Benchmark for K2MgFe(CN)6 (P21/c)

Volume: calculated: DFT-r2SCAN 15.6 Å³/atom | lab: 15.98 Å³/atom (298 K, diffraction)